1. rutile SnO2 in P42/mnm: DFT (LDA) enthalpy of formation -2.1 eV atom⁻¹ [observed: formation enthalpy -580.7 kJ/mol (tetragonal, 298 K)]
2. Sn3Si7 in R3m, #160, uniaxial strain ∥ [11-20]: +3%: PET-OMAD-S (machine-learned potential) cell volume per atom 24 Å3/atom
3. GaIn3As4 in Pmm2, #25: DFT-PBEsol unit-cell parameter a 4.226 Å, b 8.480 Å, unit-cell parameter c 5.982 Å, ρ 5.529 g cm⁻³, mean nearest-neighbour distance 2.548 Å
4. Ge5C7 in P3m1, #156: GFN1-xTB (tight binding) cell volume per atom 12 Å3/atom
5. TiP (titanium monophosphide) in P6_3/mmc, #194: DFT-PBEsol min. optical phonon freq. at Γ (imag. as negative) 152.1 cm-1
6. VCuBaF7 in C2, #5: DFT-r2SCAN magnetization M 0.0 Bohr magnetons per atom
7. Ga3InB2N6 in P3m1, #156: DFT-PBEsol cell volume per atom 10 Å3/atom
8. SnZrCl6 in P-31m, #162, at the lattice parameters of ZrTiCl6: DFT-r2SCAN theoretical band gap 0.0 eV
9. SnGe in P6_3mc, #186: DFT (LDA) enthalpy of formation 0.0 eV atom⁻¹
10. MoNbS4 in P-3m1, #164: r2SCAN+rVV10 (remark: doubtful) density of states within about 0.4 eV of the Fermi energy 0.335 states/eV per atom
11. AlGa2InSe4 in P3m1, #156: PET-MAD-S 1.6+D3(BJ) (machine-learned potential) elastic modulus C44 10.34 GPa, Voigt-Reuss-Hill Poisson ratio ν_VRH 0.257
12. NbSe2 (niobium(IV) selenide), sheet, biaxially strained in plane by +2%: DFT-PBE min. optical phonon freq. at Γ (imag. as negative) 119.2 cm-1
13. wurtzite MgS in P63mc: DFT (LDA) cell volume per atom 22 Å3/atom [observed: MgS (Fm-3m): volume 17.61 Å³/atom (diffraction)]
14. SiGe2C in R3m, #160: rev-vdW-DF2 theoretical band gap 0.0 eV
15. CdBrI, sheet: WC (remark: doubtful) ionization potential 6.4 eV
16. TiSiS2 in Pmm2, #25: DFT (LDA) cell volume per atom 16 Å3/atom
17. RuSi2 in Fm-3m, #225: DFT-r2SCAN density of states within about 0.2 eV of the Fermi energy 0.692 states/eV per atom, mean Fermi velocity ⟨vF⟩ 6.017 10⁵ m/s
18. Ta4C3Si in P6_3/mmc, #194: revPBE density of states within about 0.4 eV of the Fermi energy 0.362 states/eV per atom
19. ZnMnAs in P4/nmm: DFT-PBE magnetization M 0.0 Bohr magnetons per atom
20. InBi in R-3m: MACE-MPA-0 (machine-learned potential) arithmetic mean of the Voigt and Reuss shear moduli 5.26 GPa, Young's modulus E in the Hill approximation 15.09 GPa, energy difference ΔE with respect to the P4/nmm phase 54.31 meV per atom, Voigt-Reuss-Hill Poisson ratio ν_VRH 0.434, longitudinal acoustic velocity (polycrystalline average) 2.257 km s⁻¹, S-wave velocity of the polycrystalline material 0.772 km s⁻¹
21. Si3N4 in P63/m, on the lattice of Ge3N4: PBE+D3(BJ) theoretical smallest direct gap 2.973 eV [observed: unstrained Si3N4 (c (cubic), Fd-3m): band gap 4.8 eV]
22. Cu3Au-type Pt3Mn: DFT-PBE magnetization M 1.0 Bohr magnetons per atom [observed: saturation moment per atom 1.01 μB (Cu3Au type, 0 K, ordered state)]
23. TaSn2ScO6 in Pmm2, #25: MACE-MPA-0 (machine-learned potential) enthalpy of formation -2.5 eV atom⁻¹
24. Al4GaAs5 in Cm, #8, at the lattice parameters of GaAl4P5: HSE06@PBE theoretical band gap 1.9 eV
25. alpha-mercury(II) iodide in P4_2/nmc, #137, +1.2% isotropic strain within the (001) plane: PBE+D3(BJ) out-of-plane strain normal to (001) -1.731 %
26. TiTa2W3 in P2/m, +2.4% biaxial strain in the (100) plane: DFT-r2SCAN density of states within about 0.2 eV of the Fermi energy 0.959 states/eV per atom, energy difference ΔE with respect to the unstrained lattice 21.37 meV per atom, mean in-plane stress (negative in compression) 8.386 GPa
27. CsCu2F3 in Cmcm: DFT-PBEsol cell volume per atom 16 Å3/atom
28. BN in P-6m2, started as P-6m2: GW (G0W0@PBE) theoretical band gap 5.8 eV [observed: optical gap 6.04 eV (deep-UV cryogenic micro-photoluminescence of the exciton)]
29. MoNb3S8 in Pmm2, #25, uniaxial strain ∥ [001]: -1%: GFN1-xTB (tight binding) (remark: doubtful: it relaxed to a cell whose proportions differ from the given one's by over 8%) density of states within about 0.4 eV of the Fermi energy 0.713 states/eV per atom, energy difference ΔE with respect to the unstrained lattice 0.544 meV per atom, uniaxial stress (tension positive) -1.011 GPa
30. TaWZrC3 in P3m1, #156: DFT-r2SCAN density of states within about 0.2 eV of the Fermi energy 0.331 states/eV per atom
31. CsCl-type cobalt monosilicide: DFT-r2SCAN Debye temperature from elastic constants 539.8 K [observed: CoSi (phase not stated): Debye temperature 625 K (from elastic constants, calculated from measured elastic constants)]
32. PbSiCSn in P3m1, #156: rSCAN (remark: doubtful: it includes the strain energy of another functional's geometry) enthalpy of formation 0.6 eV atom⁻¹